When Ti3B4 [Immm, orthorhombic] is calculated with DFT (r2SCAN), the shear modulus is 227 GPa and the Young's modulus is 513 GPa.

As measured, the (110) surface of ZnS (F-43m) has an ionisation energy of 7.5 eV ((110) face, photoemission). We ran DFT (r2SCAN) on the (110) surface of zinc-blende ZnS [F-43m] and found that its ionization potential is 6.31 eV.

When RuTeS [Pbca] is calculated with DFT (r2SCAN), the energy of formation is -0.49 eV per atom.

When the (310) surface plane of NaY4GaS4 [I4/m, tetragonal] is calculated with DFT (PBEsol), the work function is 3.28 eV.

We ran DFT (r2SCAN) on ZrAs2O7 (zirconium pyroarsenate) [P21/c, monoclinic] and found that its volume is 15.9 Å³ per atom.

We ran DFT (r2SCAN) on Co5Pt4 [I4/mmm] and found that its bulk modulus is 228 GPa.

When MnIn15Te7Se16Cl [Cm, monoclinic] is calculated with r2SCAN+rVV10 (remark: the magnetic order is undecided), the largest atomic moment is 4.25 μB, the magnetisation is 0.04 T and the lead of parallel spins over the best other order is -0.2 meV per magnetic atom.

When the (10-11) surface plane of Cu3Pa7O19 [P63/m, hexagonal] is calculated with DFT (r2SCAN) (remark: may be polar), the surface energy is 1.10 J/m².